Calculated properties

| crystal | space group | experiment | theory | calculated band gap [eV] |
|---|---|---|---|---|
| Nb₂MgO₆ | Pbcn | optical gap 4.2 eV (single crystal, 15 K, optical absorption edge) | DD-RSH-CAM with spin-orbit coupling | 6.35 |
| ZnLa₂BaTe₄S | I4/mcm | - | HSE06 | 1.38 |